Nb2MnAu9 in P4/mmm; HSE06; computed band gap: 0.00 eV
ILi6O5P in F-43m, +3% isotropic strain within the (001) plane; PBEsol; computed band gap: 4.99 eV
O6SrTeW in P3, in the BaTeWO6 lattice; HSE06; computed band gap: 4.25 eV
Co4NiTa in F-43m; HSE06; computed band gap: 0.00 eV
C9H3Cl2NO2S in C2/c; HSE06+D3; computed band gap: 3.73 eV
As4ReRh3 in Pm, -2% isotropic strain within the (001) plane; PBEsol; computed band gap: 0.00 eV
rutile SnO2 in P42/mnm, on the lattice of ZrO2; PBE0; computed band gap: 3.01 eV; vs expt.: unstrained SnO2 (rutile, P42/mnm): band gap = 3.7 eV (0 K)
K2Sb2TeSe3 in P1; B3LYP; computed band gap: 2.21 eV
MgIrSn2 in Cmcm, +3% uniaxial strain along [001]; HSE06; computed band gap: 0.00 eV
Cl10H6Pb4Si4 in P-1, P = 1.5 GPa; HSEsol; computed band gap: 2.90 eV
α-Ga2O3 in R-3c, +6.75% shear strain between [11-20] and [1-100]; WC; computed band gap: 2.61 eV; vs expt.: unstrained Ga2O3 (α, corundum, R-3c): band gap = 5.1 eV
Al4As4InSb in I-4m2, +0.8% isotropic strain within the (001) plane; HSE06; computed band gap: 1.62 eV
AlHgSSb in R3m; HSE06; computed band gap: 0.43 eV
AsCs3O4 in Imm2; HSE06; computed band gap: 4.92 eV
Ge3Ni2PdPtSi in Pm; PBEsol; computed band gap: 0.00 eV
In5Ni2 in C2/m; OFR2; computed band gap: 0.00 eV
CGd2N2O2 in P-3m1, in the Ho2CN2O2 lattice; SCAN0; computed band gap: 5.78 eV
HfPd7 in Fm-3m, P = 6 GPa; HSE06; computed band gap: 0.00 eV
Mg6PtRh2 in P-3m1, -2% isotropic strain within the (0001) plane; r²SCAN; computed band gap: 0.00 eV
Ge2Mg2PSb3 in C2; HSEsol; computed band gap: 1.12 eV
Cr2GeMnS6 in R3, ordered R3 structure with 100% unlike-atom pairs; HSE06; computed band gap: 1.07 eV
Ga2Ir3Ti in P4/mmm, P = 5 GPa; r²SCAN-L; computed band gap: 0.00 eV
Mg2Se5TeZn4 in Cm; evGW@r²SCAN; computed band gap: 2.79 eV
BaCuTe2 in P4/nmm, (001) in-plane biaxial strain of +1%, no out-of-plane cell relaxation; HSE06; computed band gap: 0.00 eV
ordered ZnSe0.2Te0.8 in I-4; evGW0@r²SCAN; computed band gap: 2.47 eV
CuMgRbTe2 in I-4m2, uniaxial ε_[110] = +3%, ε_⊥ = 0; DD-RSH-CAM; computed band gap: 3.05 eV
PtSe2 in R-3m; HSEsol; computed band gap: 0.66 eV; vs expt.: PtSe2 (1T, P-3m1): band gap = 0.62 eV (film, bilayer, scanning tunneling spectroscopy)
CaSeF6 in C2/m; MS1; computed band gap: 4.84 eV
PdAu in Pm-3m; HSE12s; computed band gap: 0.00 eV
perovskite LaNiO3 in R-3c, +1.2% [1-100] uniaxial strain; PBEsol; computed band gap: 0.00 eV; vs expt.: unstrained LaNiO3 (R-3c): band gap = 0 eV (a metal, no gap)
LaCuGe in P-6m2, +1.5% biaxial strain in the (0001) plane; HSE06; computed band gap: 0.00 eV
ScPb2NbO6 in Amm2; HSE06; computed band gap: 3.85 eV; vs expt.: ScPb2NbO6 (alloy, Pm-3m): band gap = 3.2 eV (optical absorption edge)